Calculated properties

We ran DFT (LDA) on YScIn2N4 (space group P2/m, No. 10) and found that its theoretical smallest direct gap is 2.105 eV.
When CsPt2Se3 (space group R-3m) (-0.5% biaxial strain in the (0001) plane) is calculated with DFT-PBE, the atomic volume is 30 Å³ per atom.
When a sheet of GeSb2SeTe3 (-1% uniaxial strain along a shortest lattice vector) is calculated with DFT-PBEsol (remark: doubtful), the electron affinity is 4.7 eV.
We ran PET-MAD-S 1.6 (machine-learned potential) on CsCl-type cesium hydride (space group Pm-3m, No. 221) (remark: without LO-TO splitting) and found that its highest phonon wavenumber at q = 0 (without LO–TO splitting) is 426 cm⁻¹.
When HfSnSSe3 (space group P3m1, No. 156) is calculated with DFT (LDA), the effective mass of electrons is 0.37 m₀.
When Cs2NaBiI6 (space group Fm-3m) (-1.5% biaxial strain in the (111) plane) is calculated with DFT-PBE (remark: doubtful), the hole conductivity effective mass (directional harmonic mean) is 1.029 m₀.
We ran MACE-MPA-0 (machine-learned potential) on L10 NiFe (at 1.5 GPa) and found that its atomic volume is 11 Å³ per atom. Measurements on NiFe (P4/mmm) at ambient pressure find a volume of 11.49 Å³/atom (diffraction).
We ran r²SCAN+D3(BJ)-ATM on AlB3N4 (space group Imm2) (at 2 GPa) and found that its atomic volume is 10 Å³ per atom.
We ran rigid-ion Morse (force field) on ZrTiO4 (space group P2/c) (+1% biaxial strain in the (010) plane) and found that its strain-induced change in total energy is 1.799 meV/atom and its mean biaxial stress (tension positive) is 2.262 GPa.
We ran PET-MAD-S 1.6 (machine-learned potential) on δ-AuSn (+2% uniaxial strain along [11-20]) and found that its atomic volume is 23 Å³ per atom. In the lab, unstrained AuSn (P63/mmc) shows a volume of 22.35 Å³/atom (diffraction).
We ran PET-OMAD-S (machine-learned potential) on ZnAl (space group R-3m) (+1% biaxial strain in the (0001) plane) (remark: without LO-TO splitting) and found that its highest phonon wavenumber at q = 0 (without LO–TO splitting) is 295 cm⁻¹.
We ran MS2 on a sheet of Zr2Se3S (-1.5% biaxial strain in its plane) and found that its hole conductivity effective mass (directional harmonic mean) is 0.203 m₀, its strain-induced change in total energy is 5.691 meV/atom and its mean in-plane stress (σxx + σyy)/2 (negative in compression) is -1.361 N/m.
When NbTa2Si6 (space group C2/m, No. 12) is calculated with PET-MAD-S 1.6 (machine-learned potential), the bulk modulus B0 is 153 GPa.
When YBiTe2 (space group P3m1) (+1.8% shear strain between [1-100] and [0001]) is calculated with DFT (LDA), the theoretical electronic band gap is 0.0 eV.
We ran WC on brunogeierite (iron orthogermanate) and found that its magnetization M is 1.1 μ_B/atom.
When ordered InP0.375As0.625 (space group Pm, No. 6) (Pm order with 50% unlike pairs) is calculated with GFN1-xTB (tight binding), the relative energy taking the Pm atomic ordering with 46% unlike-species pairs as zero is -1.358 meV/atom.
We ran rVV10 on AlB2As3 (space group P3m1, No. 156) and found that its formation energy from the elements is 0.3 eV/atom.
We ran PBE+D4 on ordered Cd0.25Zn0.75Te (space group P3m1, No. 156) (+0.5% uniaxial strain along [0001]) and found that its atomic volume is 30 Å³ per atom.
We ran r²SCAN+D3(BJ) on TaSn2ReS8 (space group P2/m, No. 10) and found that its formation energy from the elements is -0.6 eV/atom.
We ran DFT-PBE on ordered Ba0.5Sr0.5Pt5 (space group P6/mmm, No. 191) (+1% biaxial strain in the (0001) plane) and found that its atomic volume is 20 Å³ per atom.
When LiCo6B4 (space group P-6m2, No. 187) is calculated with DFT-PBE, the spin polarization near EF is -1.73 % and the largest on-site spin moment is 0.311 μ_B.
When ZrGe2SiO8 (space group Cmm2, No. 35) is calculated with DFT-HSE06, the theoretical electronic band gap is 4.1 eV.
When SnSiO4 (space group Cmmm) is calculated with PET-OMat-S (machine-learned potential), the atomic volume is 10 Å³ per atom.
When chalcopyrite LiInTe2 (space group I-42d) is calculated with SevenNet-l3i5 (machine-learned potential), the atomic volume is 34 Å³ per atom.